DFT results

[HSE06@PBE] calcite-type AlBO3 (R-3c): calculated widest gap near the Fermi level = 7.794 eV, calculated gap between filled and empty levels = 7.794 eV
[PBE+D3(BJ)] 2H-WSSe: formation energy = -0.7 eV per atom
[DFT-PBEsol] tetragonal HfTiTa2O8 (I4/mmm) (remark: doubtful): density of states within about 0.4 eV of the Fermi level = 0.581 states/eV per atom, spin polarisation near the Fermi level = 24.39 %
[HSE06@PBE] monoclinic Ga2O3, (100)-oriented surface, 17.9 Å thick: electron affinity = 4.4 eV [experiment: electron affinity 4 eV (single crystal, (100) face, photoemission spectroscopy)]
[MACE-MPA-0 (machine-learned potential)] monoclinic Ni2Cu3 (C2/m), (001)-oriented surface, 10.6 Å thick: surface energy = 2.3 J/m²
[DFT-PBE] GeSiO4 (Cmmm), (100) surface, 6.1 Å film: surface energy = 0.7 J/m²
[Stillinger-Weber (force field)] rhombohedral Cd2Zn2TeSe3 (R3m) (remark: doubtful: the cell and its end members may not have kept one structure): energy of mixing from CdZnSe2 and CdZnTe2 in the R3m structure = -3.749 meV/atom
[DFT-HSE06] triclinic La3SiI5 (P-1), (010)-oriented surface, 8.7 Å thick: ionization potential = 4.2 eV
[MACE-MPA-0+D3(BJ) (machine-learned potential)] monoclinic Sn2SSe3 (Pm), nanosheet, 2-layer slab: cleavage energy = 0.4 J/m²
[DFT (LDA)] tetragonal Cs3TaO8 (I-42m): volume = 17 Å³ per atom
[PBE+D3(BJ)] 2H-SnS2 (P-3m1), sheet, 2 layers: ionization potential = 6.7 eV [experiment: SnS2 (P-3m1): ionisation energy 6.44 eV (single crystal, 300 K, slight surface contamination, possible band bending, XPS)]
[vdW-DF-C09] zinc-blende GaAs (F-43m), (110)-oriented surface, 8.0 Å thick: ionization potential = 4.9 eV [experiment: ionisation energy 5.56 eV ((110) face)]